First-principles data

With DFT-LDA, we obtain for B2NSb (R3m) a density of states within about 0.2 eV of the Fermi level of 0.201 states/eV per atom and a mean Fermi velocity of 4.135 10⁵ m/s.
Calculations on a sheet of PbO (+2.4% uniaxial strain in its plane, at right angles to a shortest lattice vector) with WC yield an ionization potential of 4.80 eV.
With r²SCAN, we obtain for a 2D sheet of TiPS3 a calculated band gap of 0.00 eV.
With GGA-PBE, we obtain for Sn2NiCu3Ag2 (R3m) (at 4.5 GPa) a density of states within about 0.2 eV of the Fermi level of 0.329 states/eV per atom.
With DFT-LDA, we obtain for GeSi11 (P3m1) a hole mass (harmonic mean over directions) of 0.217 m_e.
Calculations on HfBa2O4 (I4/mmm) (-1% uniaxial strain along [001]) with PET-OMat-S (machine-learned potential) yield a volume of 17.0 Å³/atom.
With GGA-PBEsol, we obtain for CoSc2SiN4 (P-6m2) (remark: doubtful) a density of states within about 0.2 eV of the Fermi level of 0.751 states/eV per atom and a spin polarisation near the Fermi level of -12.90 %.
Calculations on PtNi2Co (P2/m) with r²SCAN yield a calculated band gap of 0.00 eV.
With MACE-MPA-0 (machine-learned potential), we obtain for AlCdCaSi2 (P3m1) a formation energy of -0.15 eV/atom.
Calculations on NaFeSn2O6 (C2/c) with LAK (remark: not the ground state; doubtful: it includes the strain energy of another functional's geometry) yield a formation energy of -1.86 eV/atom.
With MACE-MPA-0 (machine-learned potential), we obtain for Hg9Co2K (P6/mmm) a formation energy of 0.15 eV/atom.
Calculations on CoPtFe2 (Pmmm) with SCAN yield a magnetic moment of 2.00 μB/atom.
With GGA-PBE, we obtain for MgLi (P4/mmm) (on the lattice of LiBi) a calculated band gap of 0.00 eV.
Calculations on matlockite-type SrFCl with r²SCAN yield an electron effective mass of 0.54 m_e.
With MACE-MPA-0 (machine-learned potential), we obtain for C54 TiSi2 (Fddd) (-1% uniaxial strain along [001]) an energy relative to the unstrained cell of 1.492 meV/atom and a uniaxial stress, positive in tension of -3.417 GPa.
In experiments on FeLaGe3 (I4mm), the volume is 19.01 Å³/atom (295 K, diffraction). With rev-vdW-DF2, we obtain for FeLaGe3 (I4mm) a volume of 19.5 Å³/atom.
With GGA-PBEsol, we obtain for ScInO3 (C2/m) a hole mass (harmonic mean over directions) of 2.671 m_e.
Experiment gives unstrained SnMnNi2 (Heusler, Fm-3m) a saturation moment per atom of 1.01 μB (10 K). Calculations on Heusler SnMnNi2 (-2.25% biaxial strain in the (111) plane) with revTPSS yield a magnetic moment of 1.01 μB/atom.
Measurements on GaSb (F-43m) find a shear modulus of 34.2 GPa (isotropic average of measured elastic constants), a Young's modulus of 88 GPa (zincblende, isotropic polycrystal average), a C11 of 88.34 GPa (single crystal, 300 K), a C12 of 40.4 GPa (single crystal, 298 K, adiabatic), a C44 of 44.8 GPa (single crystal, 298 K, adiabatic) and a Poisson's ratio of 0.248 (isotropic average of measured elastic constants). Calculations on cubic gallium(III) antimonide with PET-MAD-S 1.6 (machine-learned potential) yield a shear modulus (Hill average) of 28.52 GPa, a Young's modulus (Hill average) of 71.57 GPa, an elastic constant C11 of 74.34 GPa, an elastic constant C12 of 35.76 GPa, an elastic constant C44 of 37.07 GPa and a Poisson's ratio (Hill average) of 0.255.
In the lab, NaCrSe2 (R-3m) shows a volume of 20.34 Å³/atom (4 K, diffraction). With PET-OMat-S (machine-learned potential), we obtain for NaCrSe2 (R-3m) a volume of 21.1 Å³/atom.
With PBE+D3, we obtain for As2OTe2 (P4/nmm) (remark: doubtful) a density of states within about 0.2 eV of the Fermi level of 0.146 states/eV per atom.
Calculations on MgZn2In2O6 (R3m) (+2.4% biaxial strain in the (0001) plane, other dimensions held) with TPSS yield an electron effective mass of 0.18 m_e.
With GGA-PBE, we obtain for Ru2VTa (P4/mmm) a density of states within about 0.2 eV of the Fermi level of 1.013 states/eV per atom and a mean Fermi velocity of 3.348 10⁵ m/s.
Calculations on Cd2Si2As3I3 (Cm) with DFT-LDA (remark: doubtful) yield a density of states within about 0.2 eV of the Fermi level of 0.218 states/eV per atom.